First-principles data

## Pb₃Ge₅ in Pmm2
r²SCAN results
V/N: 29.4 A^3/atom

## Ru2Co3Ag in P4/mmm
HSE06 results
remark: doubtful: it relaxed to a cell whose proportions differ from the given one's by over 8%
V/N: 14.0 A^3/atom

## CsCl-type FeV
PET-OMat-S (machine-learned potential) results
V/N: 11.9 A^3/atom
experiment: volume 12.32 Å³/atom (diffraction)

## wurtzite InP, +0.75% uniaxial strain along [1-100]
GGA-PBEsol results
V/N: 25.5 A^3/atom
experiment: unstrained InP (F-43m): volume 25.41 Å³/atom (diffraction)